Crystal; Space group; System; Functional; Result; experimental value
Au2 O8 Sr5; I4/mmm; -; r2SCAN+rVV10; "modulus of rigidity (G) 44 GPa; E 117 GPa"; -
Se4 Sn1 Zr1; P2/m; -; HSEsol; "computed minimum direct band gap 0.92 eV; computed band gap with SOC 0.00 eV; mass density 5.57 g/cm^3; ΔE vs. competing phases 72 meV atom⁻¹"; -
orthorhombic ZnSiN2; Pna21; -; DFT (r2SCAN); electronic contribution to the dielectric constant from r2SCAN 4.78; -
TiWNi6; P-6m2; -; DFT (r2SCAN); V/N 12 Å³/atom; -
Y2Co2Ga; Immm; -; DFT (r2SCAN); V/N 19 Å³/atom; -
Ba1 Hg1 S2; Pmc2₁; -; r2SCAN+rVV10; V/N 28 Å³/atom; volume = 27.86 Å³/atom (296 K, diffraction)
Cl1 Ir2 La4; R3̄m; -; r2SCAN+D4; B0 37 GPa; -
Hf6 N5; C2/m; isolated Ti solute atom; DFT (r2SCAN); "enthalpy of solution of Ti -0.40 eV; ΔH_sol(Ti) at saturation 0.14 eV; Ti solute misfit volume ΔV -3.5 Å3"; -
Al8 Ga7 Sb16 Zn1; P1; -; HSEsol; V/N 28 Å³/atom; -
Cr2 K2 O8 Pb1; R3̄m; -; r2SCAN+rVV10; computed bandgap 2.6 eV; -
olivine MnFeSiO₄; -; -; r2SCAN+U; "modulus of rigidity (G) 51 GPa; E 135 GPa"; -
Ba2 Mn1 Se3; Pnma; -; r2SCAN+rVV10; "modulus of rigidity (G) 24 GPa; E 60 GPa"; -